DFT results

We ran SevenNet-l3i5 (machine-learned potential) on tetragonal NaRb5SOTe (P4mm) and found that its average volume per atom is 43 A^3/atom. We ran LDA on cubic PtHfSi (F-43m) and found that its calculated band gap is 1.3 eV. When CaHgO2 (R-3m) is calculated with PBEsol, the average volume per atom is 17 A^3/atom. We ran r2SCAN on tetragonal ordered Sn0.375Ge0.625 (P-4m2) (under biaxial strain of -0.75% in the (110) plane) and found that its average volume per atom is 27 A^3/atom. Experiment gives MoCl3 (C2/c) a volume of 22.32 Å³/atom (diffraction). We ran PBEsol on rhombohedral molybdenum trichloride (R-3c) and found that its average volume per atom is 21 A^3/atom. We ran rVV10 on monoclinic ordered MnS0.75Te0.25 (Cm) (same cell size and shape as Cd4S3Te) and found that its largest local spin magnetic moment μ_spin is 4.434 μB. We ran EAM (force field) on trigonal Al2CuPt3 (P3m1) (remark: doubtful: it relaxed to a cell whose proportions differ from the given one's by over 8%) and found that its average volume per atom is 15 A^3/atom. When rhombohedral Al3GaBAs5 (R3m) (under biaxial strain of -1.5% in the (0001) plane) is calculated with HSE06, the strain component in the direction normal to (0001) is 0.689 %. We ran PBEsol on ZnHgSeTe (P3m1) (+1.5% biaxial strain in the (001) plane) and found that its softest optical mode frequency at q = 0 (negative if unstable) is 21.09 1/cm. When VMoIrAu (Pmmm) (on the lattice of VMoIrRh) is calculated with MS-PBEl, the calculated band gap is 0.0 eV. We ran DD-RSH-CAM on trigonal ZnLiNaSe2 (P3m1) and found that its calculated E_g (direct) is 2.770 eV. We ran r2SCAN on cubic ZnCuTiMg (F-43m) (external pressure of 15 GPa) and found that its average volume per atom is 13 A^3/atom. We ran PBEsol on orthorhombic InTi3N (Cmmm) and found that its electronic density of states near the Fermi level (within about 0.2 eV) is 0.720 states/eV per atom, its Hill shear modulus is 66.43 GPa, its aggregate Young's modulus Y (VRH) is 171.9 GPa, its Poisson's ratio (Voigt–Reuss–Hill average) is 0.294, its aggregate compressional wave velocity V_P is 6.129 km s⁻¹ and its S-wave velocity of the polycrystalline material is 3.309 km s⁻¹. We ran TM on triclinic Al2Be2Si2P5N (P1) (uniaxially strained by -2.4% along [100]) and found that its calculated band gap is 0.8 eV. We ran LDA on rhombohedral Pt2Ti2GeSi (R3m) (remark: doubtful: it includes the strain energy of another functional's geometry) and found that its formation energy per atom is -0.9 eV/atom. When cubic Co4AgNb (F-43m) (same cell size and shape as NbAgCu4) is calculated with optPBE-vdW, the magnetization M is 0.7 Bohr magnetons per atom.